First-principles data

At the SevenNet-l3i5 (machine-learned potential) level, monoclinic Y<sub>6</sub>AsBi<sub>2</sub>Sb<sub>3</sub> (C2) shows a formation enthalpy of -1.1 eV per atom.

At the r2SCAN level, tetragonal Pt<sub>3</sub>RhRu<sub>4</sub>(110) surface (P4mm) (9.5 Å thick film) shows a mean density of states in a window of roughly ±0.2 eV centred on E<sub>F</sub> of 1.222 states/eV per atom.

At the LDA level, a sheet of CdI2 (R-3m) (3 layers) shows a conduction band minimum below the vacuum level of 4.0 eV.

According to r2SCAN, a neutral missing vanadium atom in cubic WV<sub>4</sub>Zr (F-43m) (24-atom cell, μ<sub>i</sub> = μ<sub>i</sub>(pure element)) has a formation enthalpy of 2.6 eV.

According to r2SCAN, neutral Cu in an interstitial position in K₂ZnTe₂ (C2/c) (30-atom host supercell) has a calculated largest gap near E<sub>F</sub> of 1.374 eV and a calculated E<sub>gap</sub> (HOMO-LUMO) of 0.000 eV. As measured, undoped K2ZnTe2 (Ibam) has a band gap of 3.0 eV (powder, optical).

At the r2SCAN level, tetragonal Zn<sub>6</sub>NiMn (P4/mmm) shows a calculated electronic band gap of 0.0 eV.

At the r²SCAN+rVV10 level, a Se substitutional on O (next to 3 Cd and 1 Zn) in rhombohedral ZnCdO<sub>2</sub> (R3m) (sublattice concentration 1/16) shows a substitutional energy of 2.9 eV.

At the r2SCAN level, triclinic V<sub>7</sub>TiO<sub>16</sub> (P1) shows a mixing energy relative to TiO<sub>2</sub> and VO<sub>2</sub> in the Pbca structure of 6.365 meV/atom.